DFT results

compound & space group & observed & method & result \\
\hline
Al$_8$In$_3$CoSb$_{12}$ & P1 & - & r2SCAN+rVV10 & largest atom-resolved magnetic moment 2.06 μB; saturation magnetic polarisation J$_s$ 0.03 T; magnitude of the spin polarization at the Fermi level 96 %; magnetic energy difference ΔE = E$_{other}$ − E$_{FM}$ (lowest-energy other order) 14 meV per magnetic atom \\
wolframite-type ScNbO4 & P2/c & - & DD-RSH-CAM with spin-orbit coupling & calculated E$_g$^dir − E$_g$ (DD-RSH-CAM) 0.04 eV \\
PbSb2O6-type manganese(II) antimonate & - & volume 12.16 Å³/atom (298 K, diffraction) & r2SCAN+U & atomic volume 12.2 Å³/atom \\
Al$_3$Ni$_2$Ba & P6/mmm & - & r²SCAN & rigidity modulus 38 GPa; Young's modulus E 100 GPa \\